First-principles data

Heusler Co2MnGa, +2% biaxial strain in the (111) plane
functional: r²SCAN
remark: without LO-TO splitting
highest optical phonon frequency at Γ: 280 cm^-1
measured: Co2MnGa (Fm-3m): highest zone-centre phonon 260 cm⁻¹ (film, room-temperature infrared reflectance and transmittance)

tetragonal ScGaAlN3 [I4mm, #107], -1.6% uniaxial strain along [001]
functional: PET-OMat-S (machine-learned potential)
volume: 10 Å3/atom

RuRh3Al4 [P4/mmm]
functional: HSE12
N(E) within ~0.2 eV of E_F: 0.135 states/eV per atom

orthorhombic B4P2AsSb [Amm2, #38], at 2.5 GPa
functional: r²SCAN
cell parameter a: 3.352 angstrom
unit cell dimension b: 6.715 angstrom
unit-cell edge length c: 9.551 angstrom
D_calc: 4.664 g/cc
avg. NN distance r_NN: 2.012 angstrom
smallest first-neighbour distance of antimony: 2.162 angstrom